DFT results

In the lab, Sn (I41/amd) shows a volume of 27.05 Å³/atom (diffraction). Calculations on cubic Sn in Fm-3m, cubic with DFT (PBEsol) (remark: doubtful) yield a volume of 27 Å³/atom.

Calculations on tetragonal CuCoAl₂ in P4/mmm, tetragonal ([110] axis strained uniaxially by +2.4%) with MACE-MPA-0 (machine-learned potential) yield a volume of 12 Å³/atom.

Calculations on orthorhombic Nb₂Ta in Fmmm, orthorhombic with DFT-LDA yield a computed band gap of 0.0 eV.

With vdW-DF-cx, we obtain for rhombohedral Cu₃AgO₂ in R-3m, rhombohedral a formation energy of -0.4 eV/atom.

Calculations on FeCoPtNi in Pmmm (+0.8% uniaxial strain along [001]) with DFT (PBEsol) yield a lattice constant a of 3.580 Å, a lattice constant b of 3.595 Å, a lattice constant c of 3.712 Å, a density of 12.81 g/cm³, a mean distance to the nearest neighbour of 2.537 Å and a shortest distance from Co to its first shell of neighbours of 2.537 Å.

With DFT (PBEsol), we obtain for Hf2Ag in I4/mmm (at 3 GPa) a change in volume of -2.250 %.

Calculations on monoclinic V₃AlKO₈ in Cm, monoclinic with PBE+U yield a largest spin moment on one atom of 1.080 μB.

With DFT (PBE), we obtain for tetragonal TaAlSr₂O₆ in P4/mmm, tetragonal (+0.5% (001) biaxial strain) (remark: doubtful) an electron effective mass of 0.43 m_e.

With PBE+U, we obtain for tetragonal MnCaRb₂F₆ in P4/mmm, tetragonal a magnetic moment of 0.0 μB/atom.

With r2SCAN meta-GGA, we obtain for monoclinic Ta₂ScYO₈ in C2, monoclinic (under +6.75% shear between [100] and [010]) a computed band gap of 4.4 eV.

Experimentally, unstrained Na3ScF6 (P21/c) has a volume of 13.20 Å³/atom (diffraction). With PET-OMat-S (machine-learned potential), we obtain for Na3ScF6 in P21/c (+1% biaxial strain in the (001) plane) a volume of 14 Å³/atom.

Calculations on SnSi4Ge5 in Cm (+2.4% uniaxial strain along [001], other dimensions held) with DFT (PBEsol) yield a computed smallest direct gap of 0.504 eV.

Calculations on monoclinic Ti₃ZrO₈ in Pm, monoclinic ([100] axis strained uniaxially by -1%) with SCAN yield a computed smallest direct gap of 3.640 eV.

Calculations on hexagonal InB₅N₆ in P-6m2, hexagonal with PBE+D3(BJ) (remark: doubtful) yield a density of states within about 0.4 eV of the Fermi level of 0.077 states/eV per atom.

With DFT (PBEsol), we obtain for tetragonal SnZrBa₂O₆ in P4/mmm, tetragonal a volume of 14 Å³/atom.

Calculations on orthorhombic WBi₂O₆ in Cmce, orthorhombic ([001] axis strained uniaxially by +1%) with DFT (PBEsol) yield a longest distance from O to its first shell of neighbours of 2.364 Å and a mean transverse strain of -0.400 %.

With DFT (PBEsol), we obtain for monoclinic Mo₅W₃ in C2, monoclinic (-1.2% (001) biaxial strain) a density of states within about 0.2 eV of the Fermi level of 0.561 states/eV per atom and a mean in-plane stress, positive in tension of -6.255 GPa.

Calculations on ZnCd3Te4 in P-43m with WC yield a computed smallest direct gap of 0.798 eV.

Calculations on orthorhombic VSi in Amm2, orthorhombic ([001] axis strained uniaxially by +0.5%) with r2SCAN meta-GGA yield a density of states within about 0.2 eV of the Fermi level of 0.510 states/eV per atom and a mean Fermi velocity of 4.707 10⁵ m/s.

With PW91, we obtain for tetragonal CoScLiH₅ in P4/nmm, tetragonal a computed band gap of 0.2 eV.

Calculations on orthorhombic Ga₃PAs₂ in Imm2, orthorhombic with DFT (PBE) yield a volume of 23 Å³/atom.

Calculations on hexagonal close-packed Mg with DFT (PBE) yield a density of states within about 0.2 eV of the Fermi level of 0.425 states/eV per atom and a mean Fermi velocity of 9.409 10⁵ m/s.

Calculations on trigonal Zr₃CN₂ in P-3m1, trigonal ([1-100] axis strained uniaxially by +0.75%) with MACE-MPA-0 (machine-learned potential) yield a volume of 13 Å³/atom.

Experimentally, AuCu3 (Pm-3m) has a volume of 13.08 Å³/atom (diffraction). Calculations on auricupride (AuCu₃) with PET-OMat-S (machine-learned potential) yield a volume of 13 Å³/atom.